Ru₂Rh₂NiAl₅, thin film exposing the (110) face, about 8 Å thick, with Pt for the outermost Ru by DFT (PBEsol) (remark: doubtful) => density of states within about 0.2 eV of the Fermi level 0.370 states/eV per atom
AlGa2N3 (Cmc21), (100) surface, 14.2 Å film by DFT (PBEsol) => calculated smallest direct gap 2.359 eV; vs experimental value: AlGa2N3 (alloy, P63mc): band gap 4.09 eV (film, photoluminescence peak)
orthorhombic Ti₃W₄ (Fmm2) by PET-OMat-S (machine-learned potential) (remark: without LO-TO splitting) => highest zone-center phonon 225 cm⁻¹
Ti5Ta (P-62m) by HSE06 hybrid DFT => density of states within about 0.2 eV of the Fermi level 0.930 states/eV per atom